Simulation summary

CdGaAlSeS2Te (P1) by vdW-DF3-opt2 → energy of formation -0.72 eV per atom
strontium hafnate (Cmcm, no. 63), ε_biax = +3% in the (010) plane, all other strains zero by HSE06 → theoretical smallest direct gap 5.370 eV [expt.: SrHfO3 (Pnma): band gap 6.1 eV (film, spectroscopic ellipsometry)]
CaMnF6 (R-3), -4.5% uniaxial strain along [0001] by HISS → lowest optical phonon at the zone centre (negative if imaginary) 39.11 cm⁻¹
Au1 Pt2 Zn3 (P4/mmm, no. 123) by MACE-MPA-0 (machine-learned potential) → energy of formation -0.45 eV per atom